Computed values

* SrAuSi₃ (strontium gold silicide) (I4mm): RPBE a-axis length 4.483 angstrom, lattice parameter c 10.065 angstrom [measured: a = 4.409, c = 9.947 Å]
* zircon-type VNdO₄: r²SCAN+D3 a-axis length 7.338 angstrom, lattice parameter c 6.427 angstrom [measured: a = 7.331, c = 6.436 Å (zircon, powder XRD Rietveld)]
* KTiO(AsO4) (Pna21): r²SCANh a-axis length 13.107 angstrom, lattice parameter b 6.568 angstrom, lattice parameter c 10.753 angstrom [measured: a = 13.13, b = 6.581, c = 10.781 Å (diffraction, on the paper's own axes)]
* beta-Ti3Au (Pm-3n): r2SCAN meta-GGA a-axis length 5.083 angstrom [measured: a = 5.094 Å (A15)]